DFT results

CeNi4Cd (F-43m), +1.5% [001] uniaxial strain / GGA-PBE / volume: 15 Å³/atom; vs observed: unstrained CeNi4Cd (F-43m): volume 14.72 Å³/atom (diffraction)
CsAu3O2 (P-3m1) / MACE-MPA-0 (machine-learned potential) (remark: doubtful: it relaxed to a cell whose proportions differ from the given one's by over 8%) / lowest optical phonon at the zone centre (negative if imaginary): 21.61 cm⁻¹
CsTlHfF6 (P3m1) / WC / mean electron mass: 0.90 m_e
Ga2BAsSb2 (P3m1) / GGA-PBEsol / density: 5.642 g/cm³ / mean distance to the nearest neighbour: 2.354 Å / lattice constant a: 4.001 Å / lattice constant c: 9.950 Å / mean distance from the B site to its 4 nearest neighbours: 2.329 Å
Sr3P4 (Fdd2) / r²SCAN / mean electron mass: 0.75 m_e
Pt2SSe3, sheet, +2% in-plane biaxial strain / GGA-PBEsol (remark: doubtful) / ionization energy: 5.6 eV
Hf2Au (I4/mmm), +4.5% (001) biaxial strain / LDA / density of states within about 0.2 eV of the Fermi level: 0.608 states/eV per atom / mean Fermi velocity: 3.536 10⁵ m/s
ZnAl2O4 spinel, -3% (001) biaxial strain / GGA-PBE / mean electron mass: 0.35 m_e